Compound  Symmetry  lab value  Functional  Volume [Å³ per atom]
Ni2AgPb  Fm-3m  -  r²SCAN  15.2
orthorhombic BaPb₃O₄  Cmmm  -  vdW-DF2  20.7
rhombohedral ordered Al₀.₂Sc₀.₈N  R-3m  -  PET-OMat-S (machine-learned potential)  10.9
gamma-MgH₂  Pbcn  MgH2 (P42/mnm): volume = 10.27 Å³/atom (diffraction)  r²SCAN  9.8
orthorhombic IrSbTe  Pmn2₁  -  optB88-vdW  24.4
C5H4N2O2  P21/m  volume = 10.17 Å³/atom (293 K, diffraction)  r2SCAN+D3(BJ)-ATM  9.6
trigonal Cd₃STe₂  P3m1  -  Stillinger-Weber (force field)  30.7
Heusler MnFe₂Si  -  volume = 10.92 Å³/atom (diffraction)  MS-B86bl  10.7